Calculated properties

Compound, Symmetry, Case, Theory, Computed E_gap [eV], expt.
Al6In2AsPSb6, "Cm, No. 8", -, M06, 1.2, -
LaPdCd, P-62m, -, HSE06, 0.0, -
rutile SnO2, -, -, GW (G0W0@r²SCAN), 3.1, band gap = 3.6 eV (tetragonal)
YFBr2, "Immm, No. 71", "two-dimensional crystal, 2 monolayers", vdW-DF2, 3.6, -
Mo5Nb2Ta, "I4/mmm, No. 139", -, PBEsol, 0.0, -
(100) Pt4Rh4Ru surface, "I4/mmm, No. 139", slab thickness = 8.2 Å, PBEsol, 0.0, -
Pb4Zn2Ba3, "C2/m, No. 12", -, HSE06, 0.0, -
(001) Zn6Cu5 surface, "Immm, No. 71", slab thickness = 11.3 Å, HSE06, 0.0, -
(111) SnZr3 surface, "Pm-3m, No. 221", slab thickness = 15.3 Å, HSE06, 0.0, "bulk SnZr3 (A15, Pm-3n): band gap = 0 eV (a metal, no gap)"
YFe2BSi, I4mm, "(100) surface, 7.4 Å film", HISS, 0.0, -
(110) MoV3 surface, "Fm-3m, No. 225", slab thickness = 8.5 Å, HISS, 0.0, -
(110) GaIr2W surface, "P4/mmm, No. 123", slab thickness = 4.0 Å, HSEsol+SOC, 0.0, -
ZnMgSr, -, "(001) surface slab, thickness: approx. 8 Å, indexing: ordered cell, substitution: Ca for outermost Sr", r2SCAN, 0.0, -
Co3NiCu2, P-6m2, "(11-20) surface, 7.4 Å film", PBEsol, 0.0, -
ordered Bi2Se0.5Te2.5, "P2/m, No. 10", -, LDA, 0.0, -
Ag2HgSnS3Te, Cm, -, HSE06, 0.7, -
PdCu4Zn5, -, "(110) film, about 8 Å thick, with Cd for the outermost Zn", HSE06, 0.0, -
MnPd2In, Fm-3m, -, r2SCAN, 0.0, -
CdMgSeTe, "Cc, No. 9", -, HSE06, 2.3, -
TiO2-II, Pbcn, "(110) surface, 10.5 Å film", HISS, 5.0, "TiO2 (Pbcn): band gap = 3.18 eV (powder, nanostructure, valence-loss EELS and UV-VIS diffuse reflectance)"
(110) CsIF surface, "I4/mmm, No. 139", slab thickness = 12.3 Å, HSE06, 3.3, -
(110) PtFeTi2 surface, "P4/mmm, No. 123", slab thickness = 8.1 Å, HSE06, 0.0, -
(100) Ag2Au8Sc surface, "C2/m, No. 12", slab thickness = 14.3 Å, HSE06, 0.0, -
MgAlSbTe, Cm, -, HSE06, 2.1, -